Simulation summary

formula	symmetry	system	functional	atomic volume [Å³/atom]	experimental value
Sn5S2SeTe2	R-3m	at 2 GPa	TM	26.1	-
C16H4F6P2Se2	P-1	at 1.5 GPa	HSE06+D3	11.9	-
SiGeS4	I-4	-	HSE06	23.4	-
CoSe2	C2/m	at 6 GPa	r²SCAN	16.2	CoSe2 (Pa-3) at ambient pressure: volume 16.76 Å³/atom (diffraction)
CuAu-ordered copper indium disulfide	P-4m2	-0.5% uniaxial strain along [110]	HSE06	21.4	unstrained CuInS2 (I-42d): volume 21.20 Å³/atom (diffraction)
intermetallic TiV5	Cmmm	-	WC	13.7	-
VS2H	R3m	+3% uniaxial strain along [1-100]	r²SCAN+D3(BJ)	13.2	-
intermetallic Nb5Ag	Cmmm	-	r²SCAN	17.8	-